Simulation summary

Compound & Space group & Case & Method & Remark & Result & experiment \\
\hline
Rb2HfCl6 & Fm-3m & on the lattice of Cs2HfCl6 & PET-OMat-S+D3(BJ) (machine-learned potential) & - & longitudinal sound velocity vl (polycrystalline) 2.239 km/s; vt (polycrystal) 1.167 km/s; Debye temperature (elastic) 123.2 K & - \\
W₄PBr & P4mm & - & rev-vdW-DF2 & - & density of electronic states g(E) within roughly 0.2 eV on either side of the Fermi level 0.658 states/eV per atom & - \\
Rh₂Eu₂LuSi₃ & Cmcm & - & PBE+U & - & magnetic moment per atom 1.77 μB per atom & - \\
HfZrPb₂O₆ & Pmm2 & - & SevenNet-0 (machine-learned potential) & - & E_form -2.53 eV atom⁻¹ & - \\
NiCoMn & P3m1 & - & DFT (PBEsol) & - & cell volume per atom 10.2 Å³ per atom & - \\
Ta₂Ti₂Si₃Ge & Pmm2 & (001) plane strained biaxially by +3.6%, remaining dimensions unchanged & DFT (PBE) & - & calculated band-gap energy 0.00 eV & - \\
Ti₃WS₃Se₅ & Pm & (001) plane strained biaxially by +2.25%, remaining dimensions unchanged & PBE+D3(BJ) & - & calculated band-gap energy 0.00 eV & - \\
CdZnF4 & Cmmm & at 12 GPa & DFT (PBEsol) & - & cell volume per atom 12.2 Å³ per atom & - \\
FeSO4 & Pnma & +3% uniaxial strain along [001] & DFT (PBEsol) & - & largest local magnetic moment (spin contribution) 3.596 μB; elastic strain energy 2.378 meV per atom; uniaxial tensile stress (negative in compression) 2.417 GPa & unstrained FeSO4 (CrVO4 type, Cmcm): ordered moment = 4.1 μB (for Fe) \\
CaSO₄ (anhydrous calcium sulfate) & F4̄3m & - & RPBE & - & CBM effective mass 0.70 m0 & - \\
NbHfN₂ & P3m1 & - & DFT-LDA & - & calculated band-gap energy 0.00 eV & - \\
Zn₂LiO₃ & C2/c & fixed LiMn₂O₃ cell & DFT (r2SCAN) & doubtful & density of electronic states g(E) within roughly 0.4 eV on either side of the Fermi level 0.474 states/eV per atom & - \\
MgCs₃Cl₅ & I4/mcm & - & DFT (PBEsol) & - & CBM effective mass 0.39 m0 & - \\
ordered PdGe₀.₅Si₀.₅ & Pmc2₁ & - & WC & doubtful: it includes the strain energy of another functional's geometry & E_form -0.53 eV atom⁻¹ & - \\
AuCoNbY & Amm2 & +1.5% strain applied along the [001] axis & DFT (r2SCAN) & - & density of electronic states g(E) within roughly 0.2 eV on either side of the Fermi level 0.462 states/eV per atom; mean Fermi velocity ⟨vF⟩ 3.849 10⁵ m/s; elastic strain energy 0.397 meV per atom; uniaxial tensile stress (negative in compression) 0.574 GPa & - \\
C15 ZrV2 & Fd-3m & -3.6% biaxial strain in the (001) plane, other dimensions held & DFT (r2SCAN) & - & nearest-neighbor distance averaged over all atoms 2.648 Å; shortest Zr–neighbor distance in the first coordination shell 2.942 Å; maximum first-shell Zr–neighbour separation r_max 3.101 Å & - \\
HfGeO4 & P-4m2 & - & DFT (PBE) & doubtful & one-third of the trace of the high-frequency dielectric tensor 5.879 & - \\
C15 Co₂Ti & Fd3̄m & - & DFT (PBE) & - & cell volume per atom 12.3 Å³ per atom & volume = 12.55 Å³/atom (diffraction) \\
InAlO3 & R32 & - & LDA (VWN) & - & calculated band-gap energy 2.52 eV & - \\
GaAuS₂ & P6̄m2 & fixed TlGaS₂ cell & PBE+D3(BJ) & - & density of electronic states g(E) within roughly 0.2 eV on either side of the Fermi level 0.272 states/eV per atom & - \\
Sr2ZrTaO6 & P4/mmm & - & DFT (PBEsol) & - & E_form -3.17 eV atom⁻¹ & - \\
TaBiBa₂O₆ & R3̄ & - & r²SCAN+rVV10 & - & E_form -2.84 eV atom⁻¹ & - \\
AgHgO & F4̄3m & - & SevenNet-0 (machine-learned potential) & - & cell volume per atom 17.0 Å³ per atom & - \\
MgSO & R3m & (0001) plane strained biaxially by -0.8% & DFT (PBEsol) & - & unit-cell parameter a 3.527 Å; lattice parameter c 11.92 Å; mass density 2.806 g/cc; nearest-neighbor distance averaged over all atoms 1.878 Å; shortest O–neighbor distance in the first coordination shell 1.719 Å; maximum first-shell O–neighbour separation r_max 1.719 Å & - \\